Formula  Symmetry  Method  Remark  Average high-frequency dielectric constant  Orientationally averaged refractive index in the long-wavelength limit  measured
silver aluminum indium selenide (AgAl<sub>2</sub>In<sub>3</sub>Se<sub>8</sub>)  P-4  AK13  -  5.587  2.364  -
CaMg3C6  Pm  DFT (PBEsol)  -  5.920  2.433  -
Cs3KNa2P3H3  R3  DFT (PBEsol)  doubtful  4.822  2.196  -
LiCu<sub>2</sub>TaSe<sub>2</sub>S<sub>2</sub>  P2  DFT (PBEsol)  -  5.377  2.319  -
SnS2  Fd-3m  DFT (PBEsol)  doubtful  7.258  2.694  SnS2 (CdI2 type, P-3m1): refractive index = 2.72 (single crystal, at 2100 nm, in the basal plane, 300 K, reflectivity); SnS2 (P-3m1): electronic permittivity = 7.6 (in the basal plane)
thorium zirconium oxide (ThZr<sub>2</sub>O<sub>6</sub>)  C2/m  DFT (r2SCAN)  -  4.166  2.041  -
BeZnCd<sub>2</sub>SeTe<sub>3</sub>  Cm  DFT (PBEsol)  doubtful  8.299  2.881  -
Al<sub>5</sub>InP<sub>2</sub>As<sub>3</sub>Sb  Pmm2  DFT (PBEsol)  doubtful  10.23  3.199  -
zinc cadmium mercury sulfide (ZnCd<sub>3</sub>Hg<sub>2</sub>S<sub>6</sub>)  P1  DFT (PBEsol)  doubtful  7.534  2.745  -
CdSnGe<sub>2</sub>O<sub>6</sub>  C2/c  SG4  -  5.045  2.246  -
zinc indium selenide (ZnIn<sub>2</sub>Se<sub>4</sub>)  P-42m  DFT (PBEsol)  doubtful  8.375  2.894  ZnIn2Se4 (I-4): electronic permittivity = 6.84 (film, nanostructure, transmittance and reflectance)
Cu<sub>2</sub>AgInTiSe<sub>4</sub>  P-42m  DFT (PBEsol)  doubtful  9.870  3.142  -